DFT results

At the LAK level, Pb6S2SeTe3 (C2/m) shows an enthalpy of formation of -0.59 eV/atom.
According to HSE06, ScNi2Cd (Fm-3m) has an enthalpy of formation of -0.31 eV/atom.
At the r²SCAN level, SrCdCu2As2 (P-3m1) shows an enthalpy of formation of -0.50 eV/atom.
Experiment gives GeBi2Te4 (R-3m) a formation enthalpy of -149.8 kJ/mol (powder, 298 K, EMF of concentration cells). According to r2SCAN+rVV10, GeBi2Te4 (R3m) (R3m order with 30% unlike pairs) has an enthalpy of formation of -0.19 eV/atom.
According to r2SCAN+D3(BJ), Be2Br3I (Cm) has an enthalpy of formation of -1.20 eV/atom.
According to r²SCAN, Ir5Ni2Si2Ge2 (P3m1) has an enthalpy of formation of -0.25 eV/atom.
Experiment gives NbNi (phase not stated) a formation enthalpy of -45.2 kJ/mol. According to vdW-DF-C09, NbNi (Pmma) (remark: doubtful: it includes the strain energy of another functional's geometry) has an enthalpy of formation of -0.16 eV/atom.
According to MACE-MPA-0 (machine-learned potential), Lu2ZnGe2 (Immm) has an enthalpy of formation of -0.62 eV/atom.
According to r2SCAN+rVV10, Cd2ZnTe3 (Immm) has an enthalpy of formation of -0.32 eV/atom.
At the MS-PBEl level, Nb3VC3 (R3m) (remark: doubtful: it includes the strain energy of another functional's geometry) shows an enthalpy of formation of -0.54 eV/atom.
At the HSE06 level, BaAl2HfO6 (R32) shows an enthalpy of formation of -2.96 eV/atom.
At the vdW-DF-cx level, CoRuNiSi6 (P3m1) (remark: doubtful: it includes the strain energy of another functional's geometry) shows an enthalpy of formation of -0.37 eV/atom.
At the HSE06 level, HfTiNbGa (P4mm) shows an enthalpy of formation of -0.26 eV/atom.
According to LDA, SrCaTi2O6 (P4/mmm) (remark: doubtful: it includes the strain energy of another functional's geometry) has an enthalpy of formation of -3.67 eV/atom.
At the LDA level, Mn8N (Fm-3m) (remark: doubtful: the cell isn't fully relaxed) shows an enthalpy of formation of -0.29 eV/atom.
At the MACE-MPA-0 (machine-learned potential) level, Ba3SrTi4O10 (I4/mmm) shows an enthalpy of formation of -2.97 eV/atom.
At the MACE-MPA-0 (machine-learned potential) level, Mn4Hg2SeTe5 (Cm) shows an enthalpy of formation of -0.19 eV/atom.
According to PBEsol, Mg2Cd2ZnSe5 (R3m) has an enthalpy of formation of -0.75 eV/atom.
According to SevenNet-l3i5 (machine-learned potential), BeZn4Se3Te2 (Imm2) has an enthalpy of formation of -0.60 eV/atom.
At the MS-B86bl level, MgSc2SnO6 (R3) (remark: doubtful: it includes the strain energy of another functional's geometry) shows an enthalpy of formation of -2.70 eV/atom.
According to PBEsol, LaYRe2CSi2 (Cm) has an enthalpy of formation of -0.60 eV/atom.
At the SCAN level, HgScAlSe2Te2 (C2) (remark: doubtful: it includes the strain energy of another functional's geometry) shows an enthalpy of formation of -0.79 eV/atom.
According to HSE06, Cu2ZnBr2I2 (P1) has an enthalpy of formation of -0.70 eV/atom.
According to HSE06, AuBSe2 (I-42d) has an enthalpy of formation of 0.01 eV/atom.